Q: What does r2SCAN0 give for chlorargyrite (AgCl)?
A: The theoretical direct band gap is 5.60 eV.
When it is measured, the smallest direct gap is 5.15 eV (single crystal, direct transition at zone centre).

Q: What does r2SCAN, corrected for spin-orbit coupling give for the cadmium antimonide CdSb in Pbca?
A: The ΔH<sub>f</sub> is -0.10 eV per atom.
Measurements on CdSb (Pbca) find a formation enthalpy of -14.4 kJ/mol, or -0.0746 eV/atom (298 K).

Task: estimate the HSE06, corrected for spin-orbit coupling result for SbF<sub>3</sub> in Ama2.
Answer: theoretical E<sub>gap</sub> 5.71 eV
Measurements on it find an optical gap of 4.3 eV (UV-vis-NIR absorption edge).

Q: What does r2SCAN0 give for FeSi2 in Cmce?
A: The ΔH<sub>f</sub> is 0.04 eV per atom.
When FeSi2 (Cmce) is measured, the formation enthalpy is -19.4 kcal/mol, or -0.28 eV/atom (β-lebeauite, 298 K).

Task: estimate the r2SCAN, corrected for spin-orbit coupling result for the strontium bismuth oxide Sr<sub>2</sub>Bi<sub>2</sub>O<sub>5</sub> in Pnma.
Answer: ΔH<sub>f</sub> -2.05 eV per atom

Q: What does DFT-PBE give for V<sub>4</sub>Ba<sub>2</sub>Te<sub>3</sub>O<sub>18</sub> in C2/c (remark: it relaxed far from the starting structure)?
A: The average volume per atom is 16.4 Å^3/atom.
Experiment gives V4Ba2Te3O18 (C2/c) a volume of 15.09 Å³/atom (293 K, diffraction).

Task: estimate the vdW-DF-cx result for spherocobaltite (CoCO<sub>3</sub>).
Answer: elastic constant C<sub>33</sub> 158 GPa, elastic constant C<sub>44</sub> 52.9 GPa and elastic constant C<sub>66</sub> 69.0 GPa

Q: What does SCAN give for the cesium cerium cadmium selenide CsCeCdSe<sub>3</sub> in Cmcm?
A: The theoretical direct band gap is 0.28 eV.
As measured, it has a band gap of 2.4 eV (orthorhombic).

Task: estimate the DFT-r2SCAN result for MgCu<sub>2</sub>SiS<sub>4</sub> in Pmn2<sub>1</sub>.
Answer: average volume per atom 18.6 Å^3/atom
As measured, it has a volume of 18.83 Å³/atom (293 K, diffraction).

Q: What does B3LYP give for KV<sub>2</sub>O<sub>13</sub>I<sub>3</sub> in Ima2?
A: The average volume per atom is 16.6 Å^3/atom.
Experimentally, it has a volume of 15.30 Å³/atom (293 K, diffraction).

Q: What does rev-vdW-DF2 give for Rb3Sb2Br9 in P-3m1?
A: The theoretical E<sub>gap</sub> is 1.77 eV.
When Rb3Sb2Br9 (P-3m1) is measured, the optical gap is 2.48 eV.

Task: estimate the HSE06, corrected for spin-orbit coupling result for trigonal CsTa3O6(SeO3)2 in P-3m1, trigonal.
Answer: theoretical E<sub>gap</sub> 4.13 eV

Q: What does DFT-r2SCAN give for α-CeC<sub>2</sub>?
A: The ΔH<sub>f</sub> is -0.31 eV per atom.
When it is measured, the formation enthalpy is -97.1 kJ/mol, or -0.335 eV/atom (tetragonal, 298 K).

Task: estimate the vdW-DF2 result for the chromium chloride CrCl<sub>2</sub> in Pnnm.
Answer: ΔH<sub>f</sub> -1.27 eV per atom
As measured, it has a formation enthalpy of -94.56 kcal/mol, or -1.367 eV/atom (298 K).

Q: What does revPBE+D3 give for PbTaSe2 in P-6m2?
A: The magnetic moment per atom is 0.00 μB per atom.

Q: What does revPBE+D3 give for MgCr2O4 in Cmcm?
A: The a is 2.810 Å, the b is 9.544 Å and the unit-cell edge length c is 9.699 Å.
In the lab, MgCr2O4 (Cmcm) shows a = 2.851, b = 9.489, c = 9.679 Å (powder, X-ray diffraction, on the paper's own axes).

Task: estimate the RPBE result for Heusler SnVNi<sub>2</sub> (remark: in its own antiferromagnetic order).
Answer: magnetic moment per atom 0.00 μB per atom

Task: estimate the PBE0 result for defect chalcopyrite In<sub>2</sub>CdTe<sub>4</sub> (on the r2SCAN+rVV10 structure).
Answer: theoretical direct band gap 2.26 eV
In experiments on it, the smallest direct gap is 1.25 eV (293 K, unpolarized, optical absorption).

Task: estimate the vdW-DF3-opt2 result for rhombohedral Sb in R-3m.
Answer: compression modulus 39 GPa
In the lab, it shows a bulk modulus of 38.7 GPa (trigonal, single crystal, 298 K, Reuss value from single-crystal elastic constants).

Task: estimate the HSEsol result for Cr<sub>2</sub>GeC MAX phase in P6<sub>3</sub>/mmc.
Answer: elastic constant C<sub>33</sub> 248 GPa, elastic constant C<sub>44</sub> 111 GPa and elastic constant C<sub>66</sub> 91.0 GPa

Q: What does DFT (LDA) give for ilmenite (TiFeO<sub>3</sub>)?
A: The isotropic modulus of rigidity is 75.6 GPa, the isotropic Young's modulus is 204 GPa, the isotropic Poisson ratio ν is 0.348, the elastic constant C<sub>11</sub> is 355 GPa, the elastic constant C<sub>12</sub> is 192 GPa and the elastic constant C<sub>13</sub> is 158 GPa.

Task: estimate the rVV10 result for cubic TiBaO<sub>3</sub>.
Answer: isotropic modulus of rigidity 108 GPa, isotropic Young's modulus 266 GPa, isotropic Poisson ratio ν 0.234, elastic constant C<sub>11</sub> 288 GPa, elastic constant C<sub>12</sub> 106 GPa and elastic constant C<sub>13</sub> 106 GPa
Measurements on it find a Young's modulus of 120 GPa (cubic, ceramic, above Tc), a C11 of 214 GPa (cubic) and a C12 of 140 GPa (cubic). Measurements on TiBaO3 (P4mm) find a shear modulus of 38 GPa (ceramic, 298 K, about 99% dense, ultrasonic) and a Poisson's ratio of 0.3 (ceramic, approximate value).

Q: What does SCAN give for NdTe2 in P4/nmm?
A: The average volume per atom is 30.7 Å^3/atom.
In the lab, NdTe2 (P4/nmm) shows a volume of 29.30 Å³/atom (diffraction).

Task: estimate the rev-vdW-DF2 result for CoP3 in Im-3.
Answer: isotropic modulus of rigidity 119 GPa, isotropic Young's modulus 283 GPa, isotropic Poisson ratio ν 0.189, elastic constant C<sub>11</sub> 324 GPa, elastic constant C<sub>12</sub> 66.1 GPa and elastic constant C<sub>13</sub> 66.1 GPa

Task: estimate the MACE-MPA-0 (a learned potential that was trained on PBE), at its own relaxed structure and not DFT's result for Heusler GaFeCo<sub>2</sub>.
Answer: ΔH<sub>f</sub> -0.23 eV per atom
As measured, GaFeCo2 (Fm-3m) has a formation enthalpy of -103 kJ/mol, or -0.267 eV per atom (give or take 0.027, at 298 K, by direct synthesis calorimetry).

Q: What does SCAN give for the titanium bromide TiBr<sub>2</sub> in P-3m1?
A: The a is 3.837 Å and the unit-cell edge length c is 6.446 Å.
When it is measured, a = 3.629, c = 6.492 Å (CdI2 type).

Task: estimate the SCAN result for PdSe in P42/mbc.
Answer: average volume per atom 19.8 Å^3/atom
As measured, it has a volume of 19.50 Å³/atom (153 K, diffraction).

Task: estimate the PBE+D3 result for Ca<sub>5</sub>B<sub>3</sub>O<sub>9</sub>F in Cm.
Answer: theoretical direct band gap 4.40 eV

Q: What does revPBE give for Ni3TeO6 in R3?
A: The a is 5.183 Å and the unit-cell edge length c is 14.090 Å.
In experiments on it, a = 5.103, c = 13.755 Å (diffraction).

Q: What does r2SCAN+D4 give for rock salt CaO?
A: The longitudinal acoustic velocity (v<sub>L</sub>) is 8.22 km s⁻¹, the v<sub>T</sub> is 4.95 km s⁻¹ and the Debye temperature is 681 K.
Experiment gives it a longitudinal speed of sound of 8.211 km/s (rock salt, single crystal, 298 K, Hill average from single-crystal constants, ultrasonic pulse), a transverse speed of sound of 4.88 km/s (rock salt, polycrystal) and a Debye temperature of 654 K (lime, polycrystal, 298 K, from elastic constants, 98% dense).

Task: estimate the HSE06+D3 result for Li2GeO3 in Cmc21.
Answer: static k value 6.2
As measured, it has a static permittivity of 9.5 (single crystal, SAW substrate).

Task: estimate the SCAN result for La3S4 in I-43d.
Answer: magnetic moment per atom 0.00 μB per atom